Simulation summary

Within PET-OMat-S (machine-learned potential), ZrTa<sub>2</sub>Al<sub>4</sub> (I4/mmm, #139) is found to have a heat of formation of -0.35 eV atom⁻¹.
Within r2SCAN+rVV10+SOC, a neutral rhodium-site vacancy (V<sub>Rh</sub>) in Heusler LiRhGa<sub>2</sub> (64-atom cell, from the pure elements) is found to have a ΔE<sub>f</sub> of 1.86 eV.
Ba<sub>7</sub>Ca (Fm-3m, #225) was studied in r²SCAN, where its unit-cell parameter a equals 12.67 Å.
Ca substituting for Au in Nb3Au (Pm-3n) (1 in 8) was studied in HSE12s, where its DOS within ~0.4 eV of E<sub>F</sub> equals 0.970 states/eV per atom.
the Mo<sub>6</sub>Cr<sub>7</sub>(10-11) surface (R-3m, #166) (12.3 Å film) was studied in DFT-LDA (remark: doubtful: it includes the strain energy of another functional's geometry), where its γ<sub>surf</sub> equals 3.59 J/m².
Within WC, Cu<sub>4</sub>ZnHgSn<sub>2</sub>Se<sub>6</sub>Te<sub>2</sub> (Cm, #8) (remark: doubtful: it includes the strain energy of another functional's geometry) is found to have a heat of formation of -0.19 eV atom⁻¹.
Within HSE, the HfMoAs(10-10) surface (P-62m, #189) (6.1 Å film) is found to have a calculated bandgap energy of 0.00 eV.
Y<sub>2</sub>Ir<sub>3</sub>Ga (R-3m, #166) was studied in r2SCAN+D3(BJ)-ATM, where its DOS within ~0.4 eV of E<sub>F</sub> equals 0.587 states/eV per atom.
Within HSE, the MoSi2-type Au<sub>2</sub>Al(1 0 1) surface (15.6 Å film) (remark: doubtful: it includes the strain energy of another functional's geometry) is found to have a γ<sub>surf</sub> of 1.21 J/m².
Within HSE, Ag2SeS3 (Cc) is found to have a mean Se–neighbor distance (3 nearest neighbors) of 2.189 Å.
A neutral Mg vacancy (site 1 of 2) in Mg3Pd12Al (P4/mmm) (32-atom cell) was studied in r2SCAN+rVV10, where its DOS within ~0.4 eV of E<sub>F</sub> equals 0.810 states/eV per atom.
Within r2SCAN+rVV10, Ir substituting for Co (site 2 of 3) in Ti6MoCo5 (C2/m) (1 in 15) (remark: doubtful: the cells may be in different spin or electronic states, so their differences needn't come from the stated change) is found to have a DOS within ~0.4 eV of E<sub>F</sub> of 0.567 states/eV per atom and a net spin magnetization integrated over the cell of 8.861 μ_B.
Within DFT-LDA, SrIrSi (P2<sub>1</sub>3, #198) is found to have a DOS within ~0.4 eV of E<sub>F</sub> of 0.593 states/eV per atom.
Within HSEsol, a neutral gold-site vacancy (V<sub>Au</sub>) (site 2 of 3) in Ca<sub>2</sub>Au<sub>4</sub>Ga<sub>3</sub>Sn (P-4m2, #115) (30-atom cell) is found to have a DOS within ~0.4 eV of E<sub>F</sub> of 0.350 states/eV per atom.
Ca<sub>3</sub>Bi<sub>2</sub>Sb (P6<sub>3</sub>/mcm, #193) was studied in MACE-MPA-0 (machine-learned potential), where its average volume per atom equals 34.7 Å3/atom.
A neutral native sulfur interstitial (S<sub>i</sub>) in Cd<sub>2</sub>Zn<sub>4</sub>S<sub>3</sub>Se<sub>3</sub> (P3m1, #156) (48-atom cell, from the pure elements) was studied in GGA-PBEsol, where its ΔE<sub>f</sub> equals 1.50 eV.
A substitutional niobium impurity (Nb<sub>Pt</sub>) in fcc Pt (3.7% Nb) was studied in HSE, where its DOS within ~0.4 eV of E<sub>F</sub> equals 1.039 states/eV per atom.
the In<sub>3</sub>Ga<sub>2</sub>AsSb<sub>4</sub>(1 0 0) surface (Imm2, #44) (6.7 Å film) was studied in HSE (remark: doubtful: it includes the strain energy of another functional's geometry), where its γ<sub>surf</sub> equals 0.50 J/m².
SrCa<sub>3</sub>Ag<sub>8</sub>Al<sub>8</sub> (I4mm, #107) was studied in PET-MAD-S 1.6 (machine-learned potential), where its heat of formation equals -0.25 eV atom⁻¹.
Within DFT-LDA, the Mg<sub>4</sub>AgIn<sub>5</sub>(1 1 0) surface (P4/mmm, #123) (4.5 Å film) is found to have a work function of 3.87 eV.
A neutral Cl vacancy in vacancy-ordered double perovskite K2TiCl6 (Fm-3m) (36-atom cell, from the pure elements) was studied in GGA-PBEsol, where its ΔE<sub>f</sub> equals 1.99 eV.
Within v2-sregTM, BaPd5 (P6/mmm) is found to have a DOS within ~0.4 eV of E<sub>F</sub> of 0.867 states/eV per atom.
Within GGA-PBEsol, V<sub>7</sub>Co<sub>6</sub> (R-3m, #166) is found to have a compression modulus of 247 GPa.
the Hf<sub>3</sub>Ru<sub>2</sub>Ni(1 1 0) surface (P4/mmm, #123) (6.8 Å film) was studied in HSE (remark: doubtful: it includes the strain energy of another functional's geometry), where its γ<sub>surf</sub> equals 2.17 J/m².
hexagonal GaTe (P6<sub>3</sub>/mmc, #194) was studied in HSE06+D3(BJ), where its calculated max. energy gap near E<sub>F</sub> equals 0.600 eV and its calculated highest occupied to lowest unoccupied eigenvalue gap equals 0.600 eV. Measurements on GaTe (P63/mmc) find a smallest direct gap of 1.45 eV (film, optical transmission).
MoRuRhCo (Pm) was studied in vdW-DF2, where its DOS within ~0.4 eV of E<sub>F</sub> equals 0.827 states/eV per atom.
Within HSE, cubic Pt<sub>3</sub>Al is found to have a DOS within ~0.4 eV of E<sub>F</sub> of 0.481 states/eV per atom.
the Ba<sub>3</sub>Pd<sub>7</sub>In<sub>2</sub>(1 0 0) surface (C2/m, #12) (9.4 Å film) was studied in r2SCAN-L, where its DOS within ~0.2 eV of E<sub>F</sub> equals 0.483 states/eV per atom.
Within HSE, Si substituting for As in CaMn2As2 (P-3m1) (1 in 12) is found to have a calculated max. energy gap near E<sub>F</sub> of 0.301 eV and a calculated highest occupied to lowest unoccupied eigenvalue gap of 0.000 eV.
Within r²SCAN, Sc<sub>2</sub>BiSe (R3m, #160) is found to have a DOS within ~0.2 eV of E<sub>F</sub> of 0.604 states/eV per atom and an avg. Fermi velocity v<sub>F</sub> of 3.190 10⁵ m/s.
Within GGA-PBEsol, Ta<sub>2</sub>NbRu<sub>3</sub>GeSi<sub>2</sub> (Amm2, #38) is found to have a heat of formation of -0.58 eV atom⁻¹.
A (010)-oriented film of RbCo<sub>3</sub>O<sub>6</sub> (about 13 Å thick (on the ordered crystal's own axes), with Rh for the outermost Co) was studied in GGA-PBEsol, where its work function equals 4.71 eV.